Within SOGGA, Li2CdGeSe3Te (space group Cm) is found to have a calculated energy band gap of 1.04 eV. trigonal TaWZr2S8 (space group P3m1) was studied in HSE06+D3(BJ), where its calculated energy band gap equals 0.00 eV. Within HISS+SOC, orthorhombic Y4Pt3Ga (space group Pmm2) (biaxially strained by +1% in the (001) plane) is found to have a calculated energy band gap of 0.00 eV. rosiaite (lead metaantimonate) was studied in r²SCAN, where its calculated energy band gap equals 2.54 eV. Measurements on it find a band gap of 3.54 eV (powder, UV-vis diffuse reflectance). tetragonal ordered TiCo2Ga0.5Al0.5 (space group P4/mmm) was studied in r²SCAN, where its calculated energy band gap equals 0.00 eV. monoclinic KO3Cl (space group P21/m) was studied in GGA-PBEsol, where its calculated energy band gap equals 5.43 eV. In experiments on it, the band gap is 8.0 eV (reflection and photoemission yield spectra). tetragonal KTlCl4 (space group I41/a) ((100) in-plane biaxial strain of +4.5%, no out-of-plane cell relaxation) was studied in evGW@r²SCAN, where its calculated energy band gap equals 6.25 eV. Within r²SCAN, Mg2STe (space group R3m) is found to have a calculated energy band gap of 2.08 eV.